Simulation summary

According to GFN1-xTB (tight binding), ordered Al0.25Ga0.75P [P-43m, No. 215] has a bulk modulus of 70 GPa.
According to SevenNet-l3i5 (machine-learned potential), Hf1 O12 Pb4 Ti2 Zr1 [I4mm, No. 107] has a bulk modulus of 90 GPa.
According to SevenNet-l3i5 (machine-learned potential), As3 Ga1 In5 P1 Sb2 [Cm, No. 8] has a bulk modulus of 46 GPa.
According to PET-OMAD-S (machine-learned potential), cubic ZrO2 has a bulk modulus of 245 GPa. When ZrO2 (cubic, Fm-3m) is measured, the bulk modulus is 239 GPa (film, nanostructure, nanocrystalline, 5-10 nm grains, stabilizer-free, derived from indentation, nanoindentation).
At the GGA-PBEsol level, Cd1 Mg10 Pb1 [P-62m, No. 189] shows a bulk modulus of 40 GPa.
According to PET-OMat-S (machine-learned potential), C5 Hf1 N3 Zr7 [Cm, No. 8] has a bulk modulus of 227 GPa.
At the PET-OMat-S (machine-learned potential) level, Co1 Ir1 Si2 Y1 [I-4m2, No. 119] shows a bulk modulus of 158 GPa.
At the rigid-ion Morse (force field) level, Ge1 O16 Si6 Sn1 [Fmmm, No. 69] shows a bulk modulus of 293 GPa.
According to PET-OMat-S (machine-learned potential), C2 In1 Sc6 Sn1 [Fm-3m, No. 225] has a bulk modulus of 98 GPa.
At the PET-OMat-S (machine-learned potential) level, Ag1 In1 Te2 [R3m, No. 160] shows a bulk modulus of 33 GPa. Experimentally, Ag1 In1 Te2 (I-42d) has a bulk modulus of 34.01 GPa (powder).
At the Stillinger-Weber (force field) level, ZnCd3Te2Se2 [Fmm2] shows a bulk modulus of 52 GPa.
At the GGA-PBEsol level, Al1 Ga1 N1 P1 [P3m1, No. 156] shows a bulk modulus of 115 GPa.